Computed values

Compound & Symmetry & Case & Method & Remark & Result & experiment \\
\hline
orthorhombic barium silver scandium telluride BaAgScTe₃ & Cmcm, No. 63 & - & r²SCAN+rVV10 & - & net magnetic moment 0.0 μB per atom & - \\
rhombohedral sodium samarium bromide Na₃SmBr₆ & R-3, No. 148 & - & PBEsol with Hubbard-I f levels & - & calculated gap in the Hubbard-I limit, where it is zero or a 4f level sets it 2.7 eV & - \\
tetragonal potassium lithium telluride KLiTe & P4/nmm, No. 129 & substitutional Sb on the Te site (Sb_Te) & the study of a defect (r²SCAN+rVV10, against HSE06's band edges) & - & defect's formation energy in mid-gap, under the growth that favours it 0.44 eV & - \\
orthorhombic ZrTi₂Ga intermetallic & Amm2, No. 38 & - & r²SCAN & - & volume 18 Å³ per atom & - \\
half-Heusler LuPdBi & - & (100)-oriented surface & r²SCAN+rVV10 & - & surface energy 1.3 J/m² & - \\
SrCaO2 & R-3m & - & r²SCAN & - & volume 15 Å³ per atom & - \\
Li2GeMoO6 & R3 & - & HSE & - & calculated least direct gap 3.79 eV & - \\
triclinic yttrium thiophosphate & P-1, No. 2 & (001)-oriented surface & r²SCAN+rVV10 & - & ionization potential 6.8 eV & - \\
PbFCl-type NdSeF & - & - & r²SCAN & - & density 6.88 g/cm³; energy above competing phases -10 meV/atom & - \\
orthorhombic scandium iron silicide ScFeSi & Pnma, No. 62 & no spin & r²SCAN & - & density 4.93 g/cm³; cohesive energy 4.97 eV/atom; states at Fermi level 1.146 per eV per atom & - \\
rhombohedral copper zinc sulfide CuZnS₂ & R3m, No. 160 & (0001)-oriented surface & r²SCAN & - & surface energy 0.5 J/m² & - \\
triclinic Cu₂Al₂HTe₄ & P1, No. 1 & - & r²SCAN & - & volume 26 Å³ per atom & - \\
Ta3Sn & Pm-3n & - & r²SCAN & - & calculated band gap 0.0 eV & band gap = 0 eV (A15, a metal, no gap) \\
triclinic zinc molybdenum sulfide ZnMo₆S₈ & P1, No. 1 & - & r²SCAN & - & density 5.40 g/cm³; energy above competing phases 18 meV/atom; cohesive energy 4.71 eV/atom; states at Fermi level 0.59 per eV per atom & - \\
epsilon-hafnium dihydride & I4/mmm, No. 139 & - & r²SCAN & - & density 11.59 g/cm³; cohesive energy 4.21 eV/atom; states at Fermi level 0.16 per eV per atom & density = 11.4 g/cm³ (tetragonal, 298 K) \\
orthorhombic potassium lithium indium sulfide K₂Li₃InS₄ & Ibam, No. 72 & - & r²SCAN & - & density 2.54 g/cm³; cohesive energy 3.43 eV/atom & - \\
cubic CaPdBi intermetallic & F-43m, No. 216 & (110)-oriented surface & r²SCAN+rVV10 & - & surface energy 0.9 J/m² & - \\
hBN with C on B(0,0) B(0,1) B(1,0) B(1,1) N(0,-1) N(0,0) N(1,-1) N(1,0) at (−0.5, +2)% strain & - & - & HSE06 & - & zero-phonon line 2.017 eV; radiative lifetime 4.52 ns; Stark dipole 4.55 D; triplet above the ground state 1.52 eV & - \\
As2O3 & I-43d & - & r²SCAN & - & hole self-trapping energy 0.65 eV; depth of the self-trapped hole's level 1.75 eV & - \\
hexagonal barium aluminum hafnium oxide Ba₄Al₂Hf₂O₁₁ & P6₃/mmc, No. 194 & compare: mixture & RPBE against the same mixture & - & energy in RPBE above the mixture of its competing phases 67 meV per atom & - \\
monoclinic cesium lithium fluoride Cs₄Li₃F₇ & C2, No. 5 & - & r²SCAN & - & depth of the self-trapped hole's level 4.27 eV; hole self-trapping energy 1.73 eV & - \\
orthorhombic bismuth sulfochloride & Pnma, No. 62 & - & DD-r²SCANH with spin-orbit coupling & - & calculated band gap 2.1 eV & band gap = 1.89 eV (experimental value quoted from Springer Materials) \\
AcThB2C2 & C2/m & (11-2) surface & r²SCAN & - & surface energy 0.9 J/m² & - \\
hexagonal dysprosium cobalt boride DyCo₃B₂ & P6/mmm, No. 191 & - & r²SCAN & 4f moments left out & net magnetic moment 0.0 μB per atom & saturation moment per atom = 1.267 μB (5 K, SQUID magnetometry) \\